{"compound": "CdF3K", "space_group": "Pm-3m", "system": "on the lattice of KZnF3", "method": "WC", "electron effective mass [electron masses]": 0.45}
{"compound": "SnSi4C5", "space_group": "P3m1", "system": "+3% uniaxial strain along [11-20]", "method": "DFT (PBEsol)", "remark": "without LO-TO splitting", "highest zone-center phonon [cm⁻¹]": 905}
{"compound": "Co2Fe3Ni", "space_group": "P-3m1", "method": "DFT (PBEsol)", "magnetic moment [μB per atom]": 2.09}
{"compound": "rock-salt MgS", "space_group": "Fm-3m", "measured": "electronic permittivity = 5.1 (rock salt), refractive index = 2.271 (B1, at 589 nm)", "method": "DFT (LDA)", "mean electronic relative permittivity": 5.508, "long-wavelength refractive index (mean over directions)": 2.347, "birefringence (extraordinary less ordinary index)": 0.000}
{"compound": "tetragonal BaTiO3", "space_group": "P4mm", "system": "+0.75% biaxial strain in the (100) plane", "measured": "unstrained BaTiO3 (P4mm): volume = 12.81 Å³/atom (298 K, diffraction)", "method": "rigid-ion Morse (force field)", "remark": "doubtful", "volume [Å³ per atom]": 12.9}
{"compound": "AgCuGeTe3", "space_group": "Cm", "method": "DFT (PBE)", "density of states within about 0.2 eV of the Fermi level [states/eV per atom]": 0.209, "shear modulus (Hill average) [GPa]": 15.89, "Young's modulus (Hill average) [GPa]": 42.42}
{"compound": "Ge-I", "measured": "bulk modulus = 75 GPa (diamond, 300 K)", "method": "PBE+D3(BJ)", "bulk modulus [GPa]": 61}
{"compound": "RuAg", "space_group": "P4/mmm", "system": "on the lattice of RuIr", "method": "SevenNet-0 (machine-learned potential)", "remark": "without LO-TO splitting", "highest zone-center phonon [cm⁻¹]": 313}
{"compound": "CaO6SnZr2", "space_group": "P4/mmm", "method": "HSE06@PBE", "calculated band gap [eV]": 3.98}
{"compound": "LiOH", "space_group": "R3m", "system": "-3% uniaxial strain along [0001]", "method": "GW (G0W0 from PBE)", "calculated smallest direct gap [eV]": 7.785}
{"compound": "Au2GeO2", "space_group": "C2/c", "method": "MACE-MPA-0 (machine-learned potential)", "remark": "without LO-TO splitting", "highest zone-center phonon [cm⁻¹]": 407}
{"compound": "MnNa8O6", "space_group": "P63cm", "method": "DFT (r2SCAN)", "magnetic moment [μB per atom]": 0.20}
{"compound": "AsHg2I", "space_group": "R3m", "method": "PET-MAD-S 1.6 (machine-learned potential)", "bulk modulus [GPa]": 27}
{"compound": "SeTe7W2Zr2", "space_group": "Pm", "method": "rev-vdW-DF2", "volume [Å³ per atom]": 26.9}
{"compound": "Co2Ni3Si10", "space_group": "Immm", "system": "+3% uniaxial strain along [100]", "method": "DFT (LDA)", "remark": "doubtful: the average over energy may be far from the value at the Fermi level itself, and can even change the other way", "density of states within about 0.4 eV of the Fermi level [states/eV per atom]": 0.188}
{"compound": "MoS4W", "system": "two-dimensional structure, -2% uniaxial strain in its plane, at right angles to a shortest lattice vector", "method": "DFT (PBEsol)", "ionization energy [eV]": 5.82}
{"compound": "Sr2TiPbO6", "space_group": "I4/m", "method": "MACE-MPA-0 (machine-learned potential)", "lowest optical phonon at the zone centre (negative if imaginary) [cm⁻¹]": -73.42}
{"compound": "Cd2PbSnTe8Zn4", "space_group": "Pm", "system": "+2.4% biaxial strain in the (010) plane, other dimensions held", "method": "DFT (r2SCAN)", "mean distance to the nearest neighbour [Å]": 2.750, "shortest distance from Te to its first shell of neighbours [Å]": 2.655, "longest distance from Te to its first shell of neighbours [Å]": 3.031}
{"compound": "H4K4NiPt", "space_group": "P4/mmm", "method": "MACE-MPA-0+D3(BJ) (machine-learned potential)", "bulk modulus [GPa]": 17}
{"compound": "GeSnTe2", "space_group": "Cm", "method": "revPBE", "calculated smallest direct gap [eV]": 0.636}
{"compound": "GaS2SeTi2", "space_group": "C2", "system": "+2.4% uniaxial strain along [010]", "method": "DFT (PBEsol)", "longest distance from Ga to its first shell of neighbours [Å]": 2.692, "mean transverse strain [%]": -0.623}
{"compound": "wurtzite GaN", "space_group": "P63mc", "measured": "bulk modulus = 195 GPa (wurtzite)", "method": "GFN1-xTB (tight binding)", "bulk modulus [GPa]": 96}
{"compound": "Mn3NSn", "space_group": "R-3m", "system": "+1% biaxial strain in the (0001) plane", "measured": "unstrained Mn3NSn (perovskite, Pm-3m): saturation moment per atom = 0.396 μB (ferromagnetic, per Mn atom)", "method": "LAK", "magnetic moment [μB per atom]": 0.00}
{"compound": "PbCr2GeO6", "space_group": "P4mm", "method": "DFT (PBE)", "density of states within about 0.2 eV of the Fermi level [states/eV per atom]": 0.386, "spin polarisation near the Fermi level [%]": 100, "largest spin moment on one atom [μB]": 2.387}